{"compound": "CsPbBr2Cl", "space_group": "P4/mmm", "method": "HSE06@PBE", "calculated electronic band gap [eV]": 2.21, "measured": "CsPbBr2Cl (alloy, Pnma): band gap = 2.59 eV"}
{"compound": "YPbPS", "space_group": "P4/mmm", "system": "(110) surface, 5.8 Å film", "method": "rev-vdW-DF2", "calculated electronic band gap [eV]": 0.35}
{"compound": "ZrWO5", "space_group": "Cc", "method": "HSE06@PBE", "calculated electronic band gap [eV]": 3.94}
{"compound": "B3 beryllium selenide", "method": "HSE06", "calculated electronic band gap [eV]": 3.54, "measured": "band gap = 4.0 eV"}